Calculated properties

formula  space group  case  measured  functional  result
NaCrO2 (sodium chromium oxide)  C2/m  pressure: 4 GPa  -  DFT (PBEsol)  net spin moment 0.00 μ_B/atom
Mg3SeTe2  P-3m1  -  -  DFT (PBEsol)  lowest ω_opt(Γ) (< 0 if imaginary) 65.16 cm-1
NaLaHf2O6  Amm2  -  -  DFT (PBEsol)  calculated density 7.569 g/cm³; average nearest-neighbour interatomic distance 2.130 Å; a-axis lattice constant 8.206 Å; lattice constant b 5.709 Å; unit-cell edge length c 5.758 Å; average Hf-site bond length (6 nearest neighbors) 2.050 Å
2H-stannic sulfide  P-3m1  under uniaxial strain of -1% in the [1-100] direction  unstrained SnS2 (P-3m1): smallest direct gap = 2.88 eV (optical measurement)  GW (G₀W₀@PBE)  calculated minimum direct band gap 2.691 eV